formula, space group, system, theory, remark, result, observed
Y3ZnGa3Ge2, P31m, -, r²SCAN, -, a-axis length 7.104 angstrom; c 4.114 angstrom, -
W7Ag(010) surface, Cmmm, 6.6 Å thick layer, r2SCAN+rVV10+SOC, -, computed band gap 0.00 eV, -
In5Ga2As7, R3m, "neutral As vacancy (site 3 of 7), 42-atom cell", HSE, doubtful, total spin magnetic moment of the cell 0.500 Bohr magnetons; largest local magnetic moment (spin contribution) 0.087 Bohr magnetons, -
YMn2Ge2, I4/mmm, "neutral Y vacancy, 25-atom cell, from the pure elements", SCAN, doubtful: it includes the strain energy of another functional's geometry, defect formation energy 4.10 eV, -
hexagonal Co3N, -, "Mn atom occupying a Co lattice site, 1/18 substitution", BEEF-vdW, -, density of states within about 0.4 eV of the Fermi energy 1.199 states/eV per atom; spin polarization near the Fermi level -45.03 %; total spin magnetic moment of the cell 17.39 Bohr magnetons; largest local magnetic moment (spin contribution) 2.435 Bohr magnetons, -
ordered CaHf0.5Zr1.5Ir2, C222, -, SevenNet-0 (machine-learned potential), -, ΔHf -0.63 eV/atom, -
NiIn3, P42/mnm, "Cd atom occupying an In lattice site (6-fold site), 1/24 substitution", optPBE-vdW, -, density of states within about 0.4 eV of the Fermi energy 0.475 states/eV per atom, -
FeIr8(100) surface, I4/mmm, 8.1 Å thick layer, r²SCAN, doubtful, computed band gap 0.00 eV, -
ordered Mg0.5Zn0.5La(110) surface, Fm-3m, 10.7 Å thick layer, r2SCAN+D3(BJ)-ATM, -, surface energy per unit area 0.92 J m⁻², -
α-NiMoO4, C2/m, -, PBEsol+SOC, -, largest local magnetic moment (spin contribution) 1.513 Bohr magnetons; max. abs. orbital moment on a single atom 0.149 Bohr magnetons, "ordered moment 1.45 μB (for Ni, 1.5 K, neutron powder diffraction)"
ordered Mg0.4Cd0.4Hg0.2S(010) surface, Cm, 8.2 Å thick layer, PBEsol+D3(BJ), -, ionisation energy 6.13 eV, -
SrCu2As2(100) surface, P4/nmm, 4.2 Å thick layer, HSE, doubtful: it includes the strain energy of another functional's geometry, surface energy per unit area 0.73 J m⁻², -
UNi4Sn, F-43m, "Bi atom occupying a Sn lattice site, 1/4 substitution", r²SCAN, -, density of states within about 0.4 eV of the Fermi energy 0.861 states/eV per atom; spin polarization near the Fermi level 55.26 %; total spin magnetic moment of the cell 2.115 Bohr magnetons; largest local magnetic moment (spin contribution) 1.934 Bohr magnetons, -
WMo2SnS8, P3m1, "neutral vacancy on the S sublattice (site 2 of 8), cell size N_atoms = 36", rVV10, -, density of states within about 0.4 eV of the Fermi energy 0.199 states/eV per atom, -
ordered Sc0.5In0.5N, Pmmm, "neutral vacancy on the N sublattice (next to 2 In and 4 Sc), vs. pure elements, 24 atoms/cell", r2SCAN+rVV10, -, defect formation energy 3.46 eV, -
SrPd2Ga5, Immm, "La atom occupying a Sr lattice site, 1/4 substitution", r2SCAN+SOC, -, density of states within about 0.4 eV of the Fermi energy 0.291 states/eV per atom, -
SrZnBiH, P3m1, "(11-20) surface, 13.5 Å film", LDA, doubtful: it includes the strain energy of another functional's geometry, surface energy per unit area 0.71 J m⁻², -
Nb2C, Pnma, -, HISS, -, density of states within about 0.4 eV of the Fermi energy 0.192 states/eV per atom, -
HfTi2Sb(001) surface, Cmcm, 7.8 Å thick layer, HSE, doubtful: it includes the strain energy of another functional's geometry, surface energy per unit area 1.95 J m⁻², -
LiZn3Sc8Ni4, I4/mmm, -, PBEsol+DMFT, -, largest local d moment surviving at long times in the paramagnet 0.051 Bohr magnetons; instantaneous d-shell moment (maximum over sites) 1.021 Bohr magnetons; ratio of the quasiparticle effective mass to the band mass 1.069, -
Mg5Rh4Bi, P4/mmm, "Pt atom occupying a Rh lattice site (14-fold site), 1/16 substitution", r²SCAN, -, density of states within about 0.4 eV of the Fermi energy 0.433 states/eV per atom, -
PdSe2, Pa-3, "Mn substituting for Pd, 1 in 8", GGA-PBEsol, -, density of states within about 0.4 eV of the Fermi energy 0.583 states/eV per atom, -
Cr9CoIr2, Immm, -, rMS-RPBEl, -, ΔHf 0.13 eV/atom, -
CdInGaO4, Cm, "neutral vacancy on the In sublattice (6-fold site), cell size N_atoms = 28", GGA-PBEsol, -, total spin magnetic moment of the cell 3 Bohr magnetons; largest local magnetic moment (spin contribution) 0.474 Bohr magnetons, -
KNCO, R3m, "(11-20) surface, 8.3 Å film", GGA-PBEsol, -, ionisation energy 5.70 eV, -
ZrTiAg, -, "(100)-oriented film, ca. 9 Å thick, outermost silver exchanged for copper", HSE, -, net magnetic moment μ 0.27 μB/atom, -
MgBiS2Br(100) surface, C2/m, 12.6 Å thick layer, HISS, -, electron affinity 3.75 eV, -
Fe3Te4, R-3, "P atom occupying a Te lattice site (3-fold site), 1/16 substitution", PBEsol+DMFT, -, largest local d moment surviving at long times in the paramagnet 1.635 Bohr magnetons; instantaneous d-shell moment (maximum over sites) 2.300 Bohr magnetons, -
La5GaAl2, I4/mcm, -, r2SCAN-L, -, density of states within about 0.4 eV of the Fermi energy 1.069 states/eV per atom, -
tetragonal SrHfO3, -, "In atom occupying a Hf lattice site, 1/6 substitution", r²SCAN, -, energy of substitution 8.38 eV, -
Mg2Zn2Se3Te, Cm, "(010) surface, 10.4 Å film", HSE, -, ionisation energy 6.36 eV, -
WAlO4, C2/m, "Au substituting for W, 1 in 6", r²SCAN, -, total spin magnetic moment of the cell 1 Bohr magnetons; largest local magnetic moment (spin contribution) 0.527 Bohr magnetons, -